Calculated properties

Within r2SCAN+rVV10, Pb$_{3}$HfSn$_{2}$O$_{9}$ (space group P-3) is found to have a mean atomic volume of 16.4 Å³ per atom.
Within HSE06, LaNbO$_{3}$(TeO$_{3}$) (space group P-1) is found to have a mean atomic volume of 14.5 Å³ per atom. In the lab, it shows a volume of 14.45 Å³/atom (diffraction).
AgGaTeS (space group Pna2$_{1}$) was studied in r2SCAN, where its mean atomic volume equals 25.7 Å³ per atom.
LaSn$_{6}$Ru$_{3}$IrTe$_{6}$ (space group R-3) was studied in r2SCAN, where its mean atomic volume equals 24.6 Å³ per atom.
PdPtTe2 (space group P-3m1) was studied in r2SCAN, where its mean atomic volume equals 21.9 Å³ per atom.
Within HSE06, SrTiN$_{2}$ (space group P4/nmm) is found to have a mean atomic volume of 14.4 Å³ per atom.
TiNb$_{3}$S$_{8}$ (space group P2/m) was studied in vdW-DF-cx, where its mean atomic volume equals 18.5 Å³ per atom.
YB (space group Cmcm) was studied in r2SCAN+rVV10, where its mean atomic volume equals 18.3 Å³ per atom.
orthorhombic CN2Ta2W (space group Amm2) was studied in r2SCAN, where its mean atomic volume equals 11.3 Å³ per atom.
Within HSE06, 15R-zinc monosulfide is found to have a mean atomic volume of 20.0 Å³ per atom. When it is measured, the volume is 19.85 Å³/atom (15-layer polytype, diffraction).
Tb$_{4}$Fe$_{2}$O$_{9}$ (space group P2$_{1}$/c) was studied in r2SCAN, where its mean atomic volume equals 14.2 Å³ per atom.
Sc5NbN6 (space group C2/m) was studied in r2SCAN, where its mean atomic volume equals 11.1 Å³ per atom.
Within r2SCAN+rVV10, Be$_{3}$TeSe$_{2}$ (space group Cc) is found to have a mean atomic volume of 18.8 Å³ per atom.
Within r2SCAN, Ta$_{2}$Nb$_{4}$PtAl (space group Pmmm) is found to have a mean atomic volume of 17.3 Å³ per atom.
Within r2SCAN, RbPbTiTaS$_{6}$ (space group P2$_{1}$/m) is found to have a mean atomic volume of 23.6 Å³ per atom.
Within r2SCAN, Sm$_{3}$Pd$_{8}$Sb$_{4}$ (space group Fm-3m) is found to have a mean atomic volume of 19.6 Å³ per atom.
Within r2SCAN, CaWN2 (space group P21/m) is found to have a mean atomic volume of 11.5 Å³ per atom.
Within r2SCAN, Sr$_{2}$YN$_{2}$ (space group R-3m) is found to have a mean atomic volume of 22.5 Å³ per atom.
MgHfO$_{2}$ (space group P6$_{3}$/mmc) was studied in PBEsol, where its mean atomic volume equals 10.5 Å³ per atom.
CdSnP$_{2}$ (cadmium tin diphosphide) (space group P-4m2) was studied in HSE06, where its mean atomic volume equals 25.4 Å³ per atom.
ordered Hf$_{0.5}$Zr$_{0.5}$O$_{2}$ (space group I-4m2) was studied in r2SCAN, where its mean atomic volume equals 14.2 Å³ per atom.
Within r2SCAN, ScGaTi$_{4}$Nb$_{2}$O$_{16}$ (space group P2) is found to have a mean atomic volume of 10.7 Å³ per atom.
Within r2SCAN+rVV10, AlGe$_{2}$S$_{4}$ (space group Fd-3m) is found to have a mean atomic volume of 20.1 Å³ per atom.
Within r2SCAN, Ti4VCN4 (space group R3m) is found to have a mean atomic volume of 9.4 Å³ per atom.
Ba$_{2}$PdF$_{6}$ (space group Cmce) was studied in r2SCAN+rVV10, where its mean atomic volume equals 17.9 Å³ per atom. As measured, it has a volume of 18.02 Å³/atom (diffraction).
Within r2SCANh, Cd2SnGe3Te4Se2 (space group R3m) is found to have a mean atomic volume of 29.0 Å³ per atom.
hexagonal tricopper phosphide was studied in r2SCAN+rVV10, where its mean atomic volume equals 12.1 Å³ per atom. Experimentally, it has a volume of 12.61 Å³/atom (diffraction).
Within r2SCAN, ZnPt3O4 (space group P2/m) is found to have a mean atomic volume of 12.0 Å³ per atom.
Within r2SCAN+rVV10, NbNOF6 (space group R3) is found to have a mean atomic volume of 13.3 Å³ per atom.
Within r2SCAN, thallium leucite (TlAlSi$_{2}$O$_{6}$) is found to have a mean atomic volume of 15.0 Å³ per atom.
Within r2SCAN+U, Mo$_{2}$O$_{4}$(P$_{2}$O$_{7}$) (space group Pc) is found to have a mean atomic volume of 13.7 Å³ per atom. In experiments on Mo2O4(P2O7) (Pnma), the volume is 13.79 Å³/atom (diffraction).
Within r2SCAN, Au$_{2}$In$_{3}$ (space group P6$_{3}$/mmc) is found to have a mean atomic volume of 23.2 Å³ per atom.